According to LDA, KZnSb [F-43m] has a lowest ω_opt(Γ) (< 0 if imaginary) of 131.1 1/cm.
According to HSE, Hg₄CdSe₂Te₃ [Imm2] ((010) biaxial strain, ε = -1%) has a V/N of 32.5 A^3/atom.
According to MACE-MPA-0 (machine-learned potential), Y₆InBiCO [F4̄3m] has a K_0 of 70 GPa.
Experiment gives In5P2As3 (alloy, F-43m) a band gap of 0.79 eV (film, 77 K, photoluminescence). At the r2SCAN0 level, In5P2As3 [Cm] (at 1.5 GPa) shows a calculated electronic band gap of 1.80 eV.
At the HSE06+D3(BJ) level, RaIn2Br6 [R3] (remark: doubtful) shows a reciprocal of the direction-averaged inverse hole effective mass of 2.820 m_e.
According to HSEsol, Ag₂ZnSnTe₄ [I4̄] ((001) biaxial strain, ε = +0.75%) has a V/N of 31.3 A^3/atom.
At the r²SCAN level, Zr₃B₄ [Immm] shows a unit-cell parameter a of 3.212 Å, a lattice parameter b of 3.553 Å, a lattice constant c of 14.89 Å, a D_calc of 6.195 g/cm³, a mean NN distance of 2.149 Å and a mean interatomic distance between zirconium and its 6 nearest neighbouring atoms of 2.546 Å.
At the rVV10 level, CrAlS3 [Cmc21] shows a maximum site-projected spin moment of 2.797 μB.
According to GGA-PBEsol, strontium orthostannate (Sr₂SnO₄) [Cmce] (at 2.5 GPa) has a V/N of 14.5 A^3/atom.
At the r²SCAN level, ScSe [P-6m2] (remark: without LO-TO splitting) shows a maximum zone-center phonon frequency (no LO-TO splitting) of 239 1/cm.
At the GGA-PBEsol level, Hg2SnGeAs4 [I-4] shows a ΔE_f of 0.02 eV per atom.
According to MACE-MPA-0+D3(BJ) (machine-learned potential), InGa₅P₆ [P3m1] has a VRH shear modulus G of 37.97 GPa, a Young's modulus E in the Hill approximation of 98.52 GPa, an elastic modulus C11 of 131.6 GPa, an elastic modulus C12 of 59.59 GPa, an elastic modulus C13 of 43.61 GPa and an elastic modulus C33 of 174.6 GPa.
At the LDA level, MnPtO₄ [P1̄] shows a maximum site-projected spin moment of 2.763 μB.
At the PBEsol+DMFT level, BaNi3Zn2 [P6/mmm] shows a largest long-lived d-shell local moment in the paramagnetic state of 0.049 μB, a max. instantaneous d moment of 0.912 μB and a quasi-particle mass in units of the bare band mass of 1.280.
According to GGA-PBEsol, La2Pd2PBiO2 [P4mm] has a ΔE_f of -1.87 eV per atom.
As measured, Tl3TaS4 (I-43m) has a volume of 28.20 Å³/atom (diffraction). According to r²SCAN, Tl₃TaS₄ [I4̄3m] has a V/N of 29.0 A^3/atom.
According to r²SCAN, TiNbAl₄ [F4̄3m] has an EPC constant λ of 0.278 and an electronic MFP λ_e (T = 300 K) of 7.844 nm.
At the GGA-PBEsol level, SrMn₂NAs [Cmcm] shows a lowest ω_opt(Γ) (< 0 if imaginary) of 127.2 1/cm.
According to GGA-PBEsol, Rb₂CaCdAs₂ [P4̄m2] has a ΔE_f of -0.67 eV per atom.
At the HSE level, Sc₂ZrZnCu₂Al₃ [Amm2] shows a V/N of 17.1 A^3/atom.
According to r²SCAN, ScAlN₂ [P3m1] (at 5 GPa) has a lowest ω_opt(Γ) (< 0 if imaginary) of 213.8 1/cm, a direction-averaged lattice contribution to the thermal conductivity at 300 K of 78.58 W m-1 K-1, a 300 K lattice thermal conductivity (LTC) transverse to the c axis of 85.69 W m-1 K-1, a c-axis lattice thermal conductivity at 300 K of 64.36 W m-1 K-1 and a κ_l,avg (300 K, no isotope scattering) of 78.62 W m-1 K-1.
According to r2SCAN+rVV10, Hf₃PtS₃Se₅ [P3m1] (+2% biaxial (0001) strain at constant perpendicular cell length) has a mean NN distance of 2.587 Å, a minimum first-shell coordination distance d_min of Se of 2.510 Å and a longest center-to-vertex distance in the Se coordination polyhedron of 2.687 Å.
At the TM level, Cd₆ZnSe₃Te₄ [R3m] (remark: doubtful: it includes the strain energy of another functional's geometry) shows a ΔE_f of -0.40 eV per atom.
At the GGA-PBEsol level, Na₂AgTlBr₅Cl [P1] shows a V/N of 28.2 A^3/atom.